Compound & Symmetry & Case & Theory & Remark & Result & measured \\
\hline
Na2ThAs2 & P-3m1 & (10-11) surface, 6.9 Å film & r²SCAN & - & ionization energy 3.07 eV & - \\
Ta5NbMo6 & No. 71 & B_i^0 defect, 24 atoms per supercell, pure elements as reference & SG4 & doubtful: it includes the strain energy of another functional's geometry & formation energy 1.05 eV & - \\
CsAuI4O12 & No. 5 & - & DD-RSH-CAM & - & calculated widest gap near the Fermi level 5.246 eV; calculated gap between filled and empty levels 5.246 eV & band gap 2.6 eV \\
FeF2 (ferrous fluoride) & No. 12 & - & GGA-PBEsol & not the ground state & density of states within about 0.2 eV of the Fermi level 0.516 states/eV per atom; spin polarisation near the Fermi level -100 %; largest spin moment on one atom 3.530 μB & FeF2 (rutile, P42/mnm): ordered moment 3.93 μB (single crystal, for Fe, high-energy nonresonant magnetic x-ray diffraction) \\